First-principles data

WC gives ordered Cd₀.₅Zn₀.₅ (Fd3̄m, no. 227) a density of states within about 0.2 eV of the Fermi level of 0.361 states/eV per atom and a mean Fermi velocity of 15.32 10⁵ m/s. r²SCAN+D4 predicts that ordered InP₀.₅As₀.₅ (R3̄m, no. 166) has a density of states within about 0.2 eV of the Fermi level of 0.502 states/eV per atom, a mean Fermi velocity of 6.808 10⁵ m/s, a shear modulus (Hill average) of 35.96 GPa, a Young's modulus (Hill average) of 93.92 GPa, an elastic constant C11 of 127.3 GPa and an elastic constant C12 of 53.28 GPa. optB88-vdW predicts that LuRu (Pm3̄m, no. 221) has a density of states within about 0.2 eV of the Fermi level of 1.022 states/eV per atom and a mean Fermi velocity of 4.917 10⁵ m/s. vdW-DF-C09 gives GaTi₂ (P6₃/mmc, no. 194) a density of states within about 0.2 eV of the Fermi level of 1.158 states/eV per atom. DFT (LDA) gives Au₂PdSn (P6̄m2, no. 187) a density of states within about 0.2 eV of the Fermi level of 0.471 states/eV per atom and a mean Fermi velocity of 6.956 10⁵ m/s. WC gives rock-salt ScBi (Fm-3m) a density of states within about 0.2 eV of the Fermi level of 0.198 states/eV per atom and a mean Fermi velocity of 6.386 10⁵ m/s. DFT (r2SCAN) gives gamma-VH2 (Fm-3m) a density of states within about 0.2 eV of the Fermi level of 0.460 states/eV per atom, a mean Fermi velocity of 3.538 10⁵ m/s, a Drude plasma energy (mean over directions) of 5.136 eV and a resistivity times mean free path, ρλ (mean over directions) of 7.106 10⁻¹⁶ Ω m². DFT (r2SCAN) predicts that Ta₃Ti (Cmmm, no. 65) has a density of states within about 0.2 eV of the Fermi level of 1.529 states/eV per atom, a mean Fermi velocity of 3.494 10⁵ m/s, a Drude plasma energy (mean over directions) of 6.400 eV and a resistivity times mean free path, ρλ (mean over directions) of 5.626 10⁻¹⁶ Ω m². optB88-vdW predicts that CHf₄N₂ (I4/mmm, no. 139) has a density of states within about 0.2 eV of the Fermi level of 0.477 states/eV per atom. DFT (LDA) predicts that CHf (Fm3̄m, no. 225) (at the lattice parameters of NbC) has a density of states within about 0.2 eV of the Fermi level of 0.134 states/eV per atom. AM05+SOC predicts that theta-TaN (P-6m2) (+2.25% uniaxial strain along [1-100], other dimensions held) has a density of states within about 0.2 eV of the Fermi level of 0.026 states/eV per atom. DFT-PBEsol gives Nb₂Ru₃Ta (P4/mmm, no. 123) a density of states within about 0.2 eV of the Fermi level of 0.990 states/eV per atom, a shear modulus (Hill average) of 67.34 GPa, a Young's modulus (Hill average) of 185.6 GPa, an elastic constant C11 of 367.0 GPa, an elastic constant C12 of 192.3 GPa and an elastic constant C13 of 211.1 GPa. DFT-PBEsol gives RuCu (P-6m2) a density of states within about 0.2 eV of the Fermi level of 1.228 states/eV per atom, a mean Fermi velocity of 3.709 10⁵ m/s, a Drude plasma energy (mean over directions) of 7.285 eV, a Drude plasma energy (in the basal plane) of 7.866 eV, a Drude plasma energy (along c) of 5.955 eV and a resistivity times mean free path, ρλ (mean over directions) of 4.596 10⁻¹⁶ Ω m². DFT-PBEsol gives Nb₂Ti (P3̄m1, no. 164) a density of states within about 0.2 eV of the Fermi level of 1.428 states/eV per atom, a mean Fermi velocity of 2.787 10⁵ m/s, a shear modulus (Hill average) of 39.41 GPa, a Young's modulus (Hill average) of 109.2 GPa, an elastic constant C11 of 207.6 GPa and an elastic constant C12 of 146.2 GPa. DFT-PBEsol gives CN₂Nb₂Zr (P3m1, no. 156) a density of states within about 0.2 eV of the Fermi level of 0.422 states/eV per atom, a shear modulus (Hill average) of 168.2 GPa, a Young's modulus (Hill average) of 425.6 GPa, an elastic constant C11 of 513.3 GPa, an elastic constant C12 of 168.5 GPa and an elastic constant C13 of 222.0 GPa. SCC-DFTB (tight binding) predicts that hexagonal close-packed Ag (initially HCP) has a density of states within about 0.2 eV of the Fermi level of 0.354 states/eV per atom, a mean Fermi velocity of 11.10 10⁵ m/s and an energy relative to the fcc structure of -1.01 meV/atom. AM05 gives C15 TaV₂ (Fd3̄m, no. 227) a density of states within about 0.2 eV of the Fermi level of 1.300 states/eV per atom. DFT (r2SCAN) predicts that RhRu (P3̄m1, no. 164) has a density of states within about 0.2 eV of the Fermi level of 0.966 states/eV per atom and a mean Fermi velocity of 4.804 10⁵ m/s. PBE+SOC gives rock-salt HfN (Fm-3m) (-3.6% biaxial strain in the (110) plane, other dimensions held) a density of states within about 0.2 eV of the Fermi level of 0.271 states/eV per atom and a mean Fermi velocity of 11.43 10⁵ m/s. LDA (VWN) predicts that Ga (Cmce) (+5.4% shear strain between [010] and [001]) has a density of states within about 0.2 eV of the Fermi level of 0.216 states/eV per atom and a mean Fermi velocity of 7.724 10⁵ m/s. DFT (r2SCAN) predicts that ordered RuGe₀.₅Si₀.₅ (P4/mmm, no. 123) (remark: doubtful) has a density of states within about 0.2 eV of the Fermi level of 0.128 states/eV per atom. DFT-PBE gives B2 ScRu (Pm-3m) (+1% biaxial strain in the (001) plane) a density of states within about 0.2 eV of the Fermi level of 0.960 states/eV per atom, a mean Fermi velocity of 5.047 10⁵ m/s, an energy relative to the unstrained cell of 2.624 meV/atom and a mean in-plane stress, positive in tension of 2.485 GPa. DFT (r2SCAN) predicts that CTaTi (P3m1, no. 156) has a density of states within about 0.2 eV of the Fermi level of 0.894 states/eV per atom, a mean Fermi velocity of 2.875 10⁵ m/s, a Drude plasma energy (mean over directions) of 4.405 eV, a Drude plasma energy (in the basal plane) of 4.315 eV, a Drude plasma energy (along c) of 4.579 eV and a resistivity times mean free path, ρλ (mean over directions) of 8.355 10⁻¹⁶ Ω m². PBE+D4 predicts that body-centered tetragonal In (+1.5% biaxial strain in (110), no Poisson relaxation) has a density of states within about 0.2 eV of the Fermi level of 0.459 states/eV per atom, a mean Fermi velocity of 14.62 10⁵ m/s, a Drude plasma energy (mean over directions) of 10.20 eV, a resistivity times mean free path, ρλ (mean over directions) of 7.462 10⁻¹⁶ Ω m² and a mean in-plane stress, positive in tension of 1.333 GPa. Measurements on unstrained In (I4/mmm) find a plasma energy of 10.9 eV (unrestricted Drude plus two-Lorentz fit). DFT (r2SCAN) gives ZrVC2 (R-3m) a density of states within about 0.2 eV of the Fermi level of 0.435 states/eV per atom, a mean Fermi velocity of 4.137 10⁵ m/s, a Drude plasma energy (mean over directions) of 4.561 eV, a Drude plasma energy (in the basal plane) of 4.252 eV, a Drude plasma energy (along c) of 5.124 eV and a resistivity times mean free path, ρλ (mean over directions) of 11.28 10⁻¹⁶ Ω m². DFT (LDA) predicts that N₃Ta₂V (P6̄m2, no. 187) has a density of states within about 0.2 eV of the Fermi level of 0.097 states/eV per atom. DFT (r2SCAN) predicts that Ag₃Ir (P6̄m2, no. 187) has a density of states within about 0.2 eV of the Fermi level of 0.640 states/eV per atom, a mean Fermi velocity of 5.137 10⁵ m/s, a Drude plasma energy (mean over directions) of 7.115 eV, a Drude plasma energy (in the basal plane) of 7.793 eV, a Drude plasma energy (along c) of 5.516 eV and a resistivity times mean free path, ρλ (mean over directions) of 8.763 10⁻¹⁶ Ω m². DFT (r2SCAN) predicts that MoTa (Pm3̄m, no. 221) has a density of states within about 0.2 eV of the Fermi level of 0.616 states/eV per atom, a Drude plasma energy (mean over directions) of 8.019 eV and a resistivity times mean free path, ρλ (mean over directions) of 6.936 10⁻¹⁶ Ω m². DFT (LDA) predicts that KSn (Cmcm, no. 63) has a density of states within about 0.2 eV of the Fermi level of 0.464 states/eV per atom. DFT-PBEsol predicts that B2 NiGa (Pm-3m) has a density of states within about 0.2 eV of the Fermi level of 0.428 states/eV per atom, a mean Fermi velocity of 7.294 10⁵ m/s, a shear modulus (Hill average) of 47.98 GPa, a Young's modulus (Hill average) of 132.0 GPa, an elastic constant C11 of 198.1 GPa and an elastic constant C12 of 165.4 GPa. DFT-PBE predicts that BNb₂ (P3̄m1, no. 164) has a density of states within about 0.2 eV of the Fermi level of 0.708 states/eV per atom. r²SCAN+rVV10 predicts that AuNi2Si (Fm-3m) has a density of states within about 0.2 eV of the Fermi level of 0.482 states/eV per atom and a mean Fermi velocity of 6.975 10⁵ m/s.